Computed values

[DFT-PBE] Ir5Ge2Si3 in P4/mmm, tetragonal, keeping the Co5Ge2Si3 lattice: mean density of states in a window of roughly ±0.2 eV centred on EF = 0.656 states/eV per atom
[DFT-PBEsol] Hf2Zr3O10 in R-3m, rhombohedral, pressure: 2 GPa: a-axis lattice constant = 3.561 Å, lattice parameter c = 43.61 Å, density = 8.225 g cm⁻³, avg. NN distance rNN = 2.172 Å, minimum first-shell distance around O = 2.160 Å, longest O bond length in the first coordination shell = 2.200 Å
[DFT-PBEsol] Cs2HgGeBr6 in P4/mmm, -3% biaxial strain in the (001) plane: mean density of states in a window of roughly ±0.4 eV centred on EF = 0.082 states/eV per atom, energy relative to the unstrained structure = 12.38 meV/atom, mean in-plane stress σ∥ (positive = tensile) = -2.098 GPa
[DFT-PBE] ZrPtSi2 in Pmn2_1, orthorhombic, (010)-plane biaxial strain: +2.4%, cell clamped out of plane: avg. NN distance rNN = 2.628 Å, minimum first-shell distance around Zr = 2.841 Å, longest Zr bond length in the first coordination shell = 3.620 Å
[DFT-PBE] Ca2Ni3Si2 in Pmma, orthorhombic: average volume per atom = 17.4 Å3/atom
[DFT-PBEsol] WCoIr in Imma: heat of formation = 0.04 eV atom⁻¹
[MACE-MPA-0+D3(BJ) (machine-learned potential)] KLaHf2O6 in I-42m, tetragonal: minimum optical phonon frequency ω_min at the Γ point (imaginary modes negative) = -94.12 1/cm
[GW (G₀W₀@PBE)] NbCoSn half-Heusler, (001) biaxial strain, ε = +1.5%: calculated Eg^dir = 1.515 eV
[MACE-MPA-0 (machine-learned potential)] AlB2-type VB2 in P6/mmm, -3% biaxial strain in the (0001) plane, other dimensions held (remark: without LO-TO splitting): highest phonon wavenumber at q = 0 (without LO–TO splitting) = 1005 1/cm
[DFT-PBE] Li2IrOsO6 in R-3, rhombohedral: density = 8.130 g cm⁻³, avg. NN distance rNN = 1.922 Å, a-axis lattice constant = 5.126 Å, lattice parameter c = 13.26 Å, average distance from the Os site to its 6 nearest neighbors = 1.936 Å
[DFT (LDA)] Zr2CN in R-3m, rhombohedral, (0001)-plane biaxial strain: +3%, cell clamped out of plane: calculated Eg = 0.00 eV
[DFT-PBEsol] SrHfTa2O8 in Cm, monoclinic, (001) biaxial strain, ε = +1.5% (remark: doubtful): hole effective mass mh* harmonically averaged over directions = 3.528 m₀
[PET-OMAD-S (machine-learned potential)] Sn4SSeTe2 in Pm, monoclinic (remark: without LO-TO splitting): highest phonon wavenumber at q = 0 (without LO–TO splitting) = 226 1/cm
[mBJ] GeMoAs2F4 in Amm2, orthorhombic: CBM effective mass = 1.08 m₀
[DFT-PBE] Ti3VO8 in C222, orthorhombic: total magnetic moment per atom = 0.08 μB per atom
[HSE06@PBE] Y2InGaO6 in P-6m2, hexagonal, pressure: 16 GPa: calculated Eg = 4.38 eV
[SevenNet-0 (machine-learned potential)] Ni5Cu3In4 in P3m1, -1% uniaxial strain along [0001]: energy relative to the unstrained structure = 0.513 meV/atom, uniaxial stress (tension positive) = -1.171 GPa
[PET-MAD-S 1.6 (machine-learned potential)] CdSiN2 in R3m, rhombohedral, (0001) biaxial strain, ε = +0.5%: minimum optical phonon frequency ω_min at the Γ point (imaginary modes negative) = 126.9 1/cm
[SevenNet-0 (machine-learned potential)] Ba3TaTi2O9 in P4/mmm, tetragonal: average volume per atom = 13.6 Å3/atom
[DFT-PBE] K6NbSbSe8 in R3, rhombohedral: calculated Eg = 1.30 eV
[DFT-PBE] PtPdSi2 in Pmc2_1, orthorhombic, uniaxial strain ε = +1.5% along [010]: longest Si bond length in the first coordination shell = 2.834 Å, mean transverse normal strain = -0.535 %
[DFT-PBE] hafnium zirconate (HfZrO4) in Pmmn, orthorhombic: average volume per atom = 11.4 Å3/atom
[DFT-PBE] Er9Ho3Mn2Bi4 in Pm, monoclinic: a-axis lattice constant = 8.249 Å, length of lattice vector b = 4.249 Å, lattice parameter c = 14.29 Å, lattice parameter β (conventional cell) = 90.00 deg
[DFT-PBE] TaVO5 in Pm, monoclinic: calculated Eg = 0.82 eV
[DFT-PBEsol] Al3Ga3N4As2 in P3m1, trigonal, (0001) biaxial strain, ε = +1.6%: mean density of states in a window of roughly ±0.4 eV centred on EF = 0.119 states/eV per atom, energy relative to the unstrained structure = 4.431 meV/atom, mean in-plane stress σ∥ (positive = tensile) = 3.406 GPa
[HSE06@PBE] Mg4SeTe3 in P3m1, trigonal, (0001) biaxial strain, ε = +1.5%: calculated Eg = 2.72 eV
[DFT-r2SCAN] NiAs-type CrSb in P63/mmc, +2% uniaxial strain along [11-20]: total magnetic moment per atom = 1.54 μB per atom
[PET-OMat-S (machine-learned potential)] DyCeFe2Si2 in P4mm, tetragonal, (001) biaxial strain, ε = +0.5%: energy relative to the unstrained structure = 0.572 meV/atom, mean in-plane stress σ∥ (positive = tensile) = 1.022 GPa
[DFT-PBEsol] MgZn3O4 in P3m1, trigonal, (0001) biaxial strain, ε = +2%: calculated Eg = 1.11 eV; vs observed: MgZn3O4 (alloy, P63mc): band gap 3.83 eV (film, optical absorption)
[PBE+D4] carbon (C) in Fd-3m, cubic, (001)-plane biaxial strain: -1.5%, cell clamped out of plane: minimum optical phonon frequency ω_min at the Γ point (imaginary modes negative) = 1339 1/cm, ε∞ (isotropic average) = 5.789, isotropically averaged refractive index n(λ → ∞) = 2.406, signed birefringence (nε − nω) = 0.035; vs observed: unstrained C (diamond, Fd-3m): electronic permittivity 5.5 (table mostly at 300 K), refractive index 2.417 (visible light); unstrained C (graphite, P63/mmc): size of the birefringence 0.5 (single crystal)
[HSE06+D3(BJ)] GeSi3O8 in P3, trigonal, uniaxial strain ε = -0.8% along [0001]: calculated Eg = 6.62 eV
[vdW-DF2] HfGe2SiO8 in Pm, on the lattice of HfTi2SiO8: calculated Eg^dir = 0.640 eV